* SnSi2Ge3 (space group I-4m2): HSE06 calculated E_gap 0.87 eV
* MoMnO4 (space group No. 13), (001) face, d_slab = 4.7 Å: LDA (remark: not the ground state) calculated E_gap 0.00 eV
* In3GaSb3N (space group Pm): PBEsol calculated E_gap 0.00 eV
* WMoSi4 (space group P21/m), (010) surface, 9.1 Å film: r²SCAN calculated E_gap 0.00 eV
* ZrHfO4 (space group No. 7), (010) face, d_slab = 10.1 Å: HSE06@PBE calculated E_gap 5.25 eV
* ZrSiC2 (space group No. 186): HSE06@PBE calculated E_gap 1.60 eV
* NbW2Si6 (space group C2/m), (100) surface, 8.0 Å film: PBE calculated E_gap 0.00 eV
* demicheleite-(I) (BiSI): PBE0@PBE calculated E_gap 3.34 eV; vs measured: optical gap 1.64 eV (optical absorption)
* vacancy-ordered double perovskite PdRb2Cl6: GW (G0W0@PBEsol) calculated E_gap 3.32 eV
* Zn3Cd2S4Se (space group No. 160), (11-20) face, d_slab = 5.9 Å: r²SCAN calculated E_gap 2.42 eV
* Hf3C2N (space group No. 12), (100) face, d_slab = 20.5 Å: PBEsol calculated E_gap 0.00 eV
* ZrHfS3Te (space group No. 8): LDA calculated E_gap 0.00 eV
* NiW (space group No. 123): PBE calculated E_gap 0.00 eV
* Ge3SSeTe (space group No. 8): HSE06@PBE calculated E_gap 0.19 eV
* CdI2-type MgI2 (space group No. 164), sheet, 4 monolayers: HSE06@PBE calculated E_gap 4.56 eV
* bcc Sr, (001) face, d_slab = 16.3 Å: PBEsol calculated E_gap 0.00 eV; vs measured: bulk Sr (fcc, Fm-3m): band gap 0 eV (a metal, no gap)
* W2Se3S (space group Cm), sheet, 2 layers: HSE06 calculated E_gap 1.78 eV
* ZnCdSe2 (space group No. 8), (010) face, d_slab = 10.3 Å: LDA calculated E_gap 1.66 eV; vs measured: bulk ZnCdSe2 (alloy, F-43m): band gap 2.1 eV (experimental value quoted from Adachi's 2009 compilation)
* ZrHfSiGeO8 (space group No. 119): HSE06 calculated E_gap 6.41 eV
* Sn2S3Se (space group No. 8), sheet, layer number N = 1: HSE06@PBE calculated E_gap 1.86 eV
* Al3As2P (space group No. 44): HSE06 calculated E_gap 2.16 eV
* layered hexagonal AlN (space group No. 194), (10-10) face, d_slab = 5.7 Å: HSE06@PBE calculated E_gap 2.90 eV; vs measured: bulk AlN (wurtzite, P63mc): band gap 6.2 eV (298 K)
* IrW, (100) film, thickness: approx. 11 Å: PBEsol calculated E_gap 0.00 eV
* NaLi2N3C3O3 (space group Cm): PBE calculated E_gap 4.66 eV